Calculated properties

With PBEsol, we obtain for the (0 0 1) surface plane of Ni3Sn4 [No. 12] (5.0 Å film) a work function of 4.43 eV.

In the lab, Sr (Fm-3m) shows a work function of 2.7 eV (approximate value, photoelectric). Calculations on the (10-10) surface of hcp Sr [P63/mmc] (14.5 Å film) with PBE yield a work function of 2.53 eV.

With PBE, we obtain for the (110) surface of VRuSi [F-43m] (6.0 Å film) a work function of 3.90 eV.

Calculations on the (10-10) surface of RuNi2Si6 [P-3m1] (6.7 Å film) with PBEsol yield a work function of 4.85 eV.

Calculations on the (11-20) surface plane of ordered In0.2Ga0.4Al0.4Sb [No. 160] (6.6 Å film) with PBEsol (remark: doubtful) yield a work function of 4.73 eV.

With r2SCAN, we obtain for a neutral vacancy on the Ta sublattice in a sheet of TaS2 (36-atom cell) a work function of 5.32 eV.

With LDA, we obtain for the (11-20) surface plane of TiNiSi4 [No. 166] (7.3 Å film) a work function of 4.69 eV.

Calculations on the (10-10) surface plane of Nb2C [No. 164] (8.1 Å film) with PBE yield a work function of 3.28 eV.

As measured, In (I4/mmm) has a work function of 4.12 eV. With PBE, we obtain for the (0 0 1) surface plane of body-centered tetragonal In (13.9 Å film) a work function of 3.95 eV.

With PBEsol, we obtain for the (0 1 0) surface plane of CoNiGe2 [No. 31] (15.8 Å film) a work function of 4.74 eV.

With r2SCAN, we obtain for the (110) surface of MgAg2Cd [Fm-3m] (4.7 Å film) a work function of 3.98 eV.

With PBE, we obtain for the (1 0 0) surface plane of CaGaN [No. 129] (8.8 Å film) a work function of 3.15 eV.

With r2SCAN, we obtain for the (0 1 0) surface plane of TiNbO4 [No. 65] (10.0 Å film) a work function of 4.10 eV.

Calculations on the (001) surface of TiMo2Si6 [C222] (12.9 Å film) with PBEsol yield a work function of 4.40 eV.

With AM05, we obtain for the (1 1 0) surface plane of Fe2CoNi [No. 123] (6.1 Å film) (remark: doubtful: the cell's symmetry or starting geometry may have kept it from a lower structure) a work function of 4.61 eV.

Calculations on the (10-10) surface plane of TiMoN2 [No. 164] (5.0 Å film) with PBE yield a work function of 4.30 eV.